zirconium silicon sulfide (space group P4/nmm, tetragonal)
functional: BEEF-vdW
remark: the same as without the splitting, since it is a metal in BEEF-vdW
highest Γ phonon frequency (with NAC): 340 cm^-1

zircon-type lutetium orthophosphate
functional: r2SCAN+D3
incompressibility: 167 GPa
experiment: bulk modulus = 169.3 GPa (Hill average of elastic constants measured by Brillouin scattering)

strontium chromate(VI) (space group P2₁/c, monoclinic), single point on the r2SCAN geometry
functional: LC-ωPBE
calculated band-gap energy: 9.81 eV
experiment: band gap = 2.45 eV (monazite-type, optical absorption)

goslarite (ZnSO₄·7H₂O)
functional: rev-vdW-DF2
elastic constant C33: 36.5 GPa
elastic constant C44: 12.2 GPa
elastic constant C66: 19.0 GPa

Co₃Sn₂S₂ (space group R3̄m, rhombohedral)
functional: HSE06 hybrid DFT
total magnetic moment per atom: 0.43 μB/atom
experiment: saturation moment per atom = 0.13 μB (shandite)

Ba5Ta4O15 (space group P-3m1)
functional: BLYP
cell volume per atom: 15.3 A^3/atom
experiment: volume = 14.23 Å³/atom (diffraction)

RbBa₂P₅O₁₅ (space group Pc, monoclinic), single point on the r2SCAN geometry
functional: G0W0@r2SCAN
calculated band-gap energy: 8.77 eV

Rb₂AgVS₄ (space group Fddd, orthorhombic)
functional: BEEF-vdW
cell parameter a: 5.922 Å
b lattice parameter: 13.766 Å
c lattice constant: 23.851 Å
experiment: a = 5.82, b = 13.359, c = 23.184 Å (diffraction, on the paper's own axes)